A neutral Al monovacancy in CsAlO2 (cesium aluminate) [Fd-3m] (calculated in a cell of 32 atoms) was studied in PBE, where its calculated width of the largest electronic gap close to E_F equals 3.774 eV and its calculated HOMO-LUMO energy gap ΔE_HL equals 0.045 eV.
The (100) surface of gamma-TiCu [P4/nmm] (9.4 Å film) was studied in LDA, where its vacuum work function equals 3.4 eV.
Within PBEsol, Hf incorporated on the Zr sublattice in C15 ZrV2 (1 out of 8) is found to have a DOS near E_F (about ±0.4 eV) of 1.704 states/eV per atom.
Within PBEsol, the (100) surface of orthorhombic CaTiO3 [Pnma] (8.2 Å film) is found to have an E_vac − E_VBM of 6.3 eV.
Within PBE+D3(BJ), a neutral S monovacancy (site 2 of 3) in S3 Se1 Sn1 Zr1 [P3m1] (calculated in a cell of 24 atoms) is found to have an average nearest-neighbor outward relaxation at the defect site of 0.075 Å and a maximum host-atom displacement of 0.075 Å.
Within PBEsol, a (010) slab of HfTiGe2 (hafnium titanium germanide) [Amm2] (5.7 Å thick layer) is found to have an average nearest-neighbor distance of 2.663 Å, a separation of the film's two opposite outermost atomic planes of 4.115 Å and a shortest interatomic distance d_min of 2.596 Å.
Within PBE+D3(BJ), Bi1 Sb1 Se1 Te2 [C2/m] is found to have a lattice parameter a of 19.82 Å, a cell parameter along the b axis of 4.233 Å, a c of 7.348 Å, a D_calc of 7.217 g/cm^3, an average nearest-neighbor distance of 2.996 Å and a conventional-cell β of 97.01 degrees.
Ti2AlSi3 [Amm2] was studied in PBE, where its DOS near E_F (about ±0.2 eV) equals 0.353 states/eV per atom.
Within PBE, Te substituting for As (next to 4 Ga) in Ga2AlAs3 [P3m1] (1 in 12) (remark: doubtful) is found to have an energy of substitution of 0.8 eV.
A (11-20) slab of SiC (silicon carbide) [R3m] (6.2 Å thick layer) was studied in r2SCAN, where its calculated E_gap equals 0.0 eV. When bulk SiC (3C) is measured, the band gap is 2.3 eV (indirect; same value listed for 0 K and room temperature).
HfZr3O8 (hafnium zirconium oxide) [Amm2] was studied in r2SCAN, where its atomic volume equals 11 Å³/atom.
The (100) surface of In2GaPAs2 [Imm2] (6.3 Å film) was studied in PBE, where its surface energy γ equals 0.5 J m⁻².
O4 P1 Ta1 [Cmmm] was studied in HSE06, where its calculated E_gap equals 0.0 eV.
silicon-I (001) (20.5 Å film with H-terminated surfaces) was studied in HSE06@PBE, where its CBM depth below vacuum equals 3.7 eV.
Within PBE0@PBE, β-GaAlO3 [C2/m] is found to have a calculated minimum direct band gap of 5.571 eV. Experimentally, GaAlO3 (alloy, R-3c) has a band gap of 6.45 eV (film, XPS energy-loss onset).
Within LDA, Ge incorporated on the P sublattice in BPS4 (boron thiophosphate) [I222] (dopant: Ge, 16.7%) (remark: doubtful) is found to have a net spin magnetic moment per cell of 0.001 μ_B and a largest local magnetic moment (spin contribution) of 0.000 μ_B.
Within PBE, the (010) surface of In2GaAsSb2 [Imm2] (20.2 Å film) is found to have a vacuum work function of 4.5 eV.
Within PBE, the (11-20) surface of SnGe4STe4 [R3m] (8.4 Å film) is found to have an average nearest-neighbor distance of 2.723 Å, a separation of the film's two opposite outermost atomic planes of 6.600 Å and a shortest interatomic distance d_min of 2.474 Å.
Within PBE+D3(BJ), Au4Br3Cl [Imm2] is found to have a one-third of the trace of the high-frequency dielectric tensor of 5.633 and a zero-frequency electronic refractive index (directional average) of 2.373.
rock-salt InAs [Fm-3m] was studied in LDA (remark: doubtful: it includes the strain energy of another functional's geometry), where its ΔE_f equals 0.0 eV per atom. Experimentally, InAs (F-43m) has a formation enthalpy of -58.6 kJ/mol, or -0.304 eV/atom (298 K).
Within HSE06, Ge1 O4 Zn3 (11-20) [R3m] (8.5 Å thick layer) is found to have a calculated minimum direct band gap of 2.190 eV.
Within PBE0@PBE, Hf2 N2 O1 (001) [C2/c] (7.2 Å thick layer) is found to have an E_vac − E_VBM of 8.1 eV.
A neutral Ga interstitial in In2GaAlN4 [I-4] (32-atom cell, from the pure elements) was studied in LDA (remark: doubtful: it includes the strain energy of another functional's geometry), where its defect formation enthalpy ΔH_f equals 5.3 eV.
Within r2SCAN, wurtzite gallium antimonide (11-20) [P63mc] (6.4 Å thick layer) is found to have a calculated minimum direct band gap of 1.185 eV. When GaSb (P63mc) is measured, the band gap is 0.84 eV (nanostructure, monochromated valence EELS onset).
Within WC, Au3Cd intermetallic [Pm-3m] (remark: doubtful) is found to have a ⟨v_F⟩ of 11.02 10⁵ m/s.
Fe incorporated on the Pt sublattice (next to 6 Te) in Pt1 Se1 Te1 [P-3m1] (1 out of 8) was studied in PET-OMat-S (machine-learned potential), where its energy of substitution equals 0.8 eV.
A (100) slab of In2GaSb3 (indium gallium antimonide) [Imm2] (9.0 Å thick layer) was studied in r2SCAN, where its CBM depth below vacuum equals 3.9 eV.
In4TeSSe2 [Cm] was studied in PBE+D4 (remark: doubtful: the gap is so narrow that the bands may be inverted), where its hole conductivity effective mass (directional harmonic mean) equals 0.080 m0.
A (11-20) slab of NaBiS2 (sodium bismuth sulfide) [R-3m] (8.0 Å thick layer) was studied in revPBE+D3(BJ), where its E_vac − E_VBM equals 4.7 eV.
Neutral antisite Se on the W sublattice in WMoSe4 (tungsten molybdenum selenide) [P-6m2] (calculated in a cell of 24 atoms) was studied in TPSS, where its net spin magnetic moment per cell equals 0.038 μ_B and its largest local magnetic moment (spin contribution) equals 0.019 μ_B.
Within PET-OMAD-S (machine-learned potential), Zn incorporated on the Ga sublattice in As1 Ga1 In1 P1 [R3m] (1 out of 7) is found to have an energy of substitution of 0.4 eV.
Within SevenNet-l3i5 (machine-learned potential), a neutral O monovacancy in spinel cadmium indate [Fd-3m] (supercell size: 28 atoms, reference: pure elements) is found to have a defect formation enthalpy ΔH_f of 4.0 eV.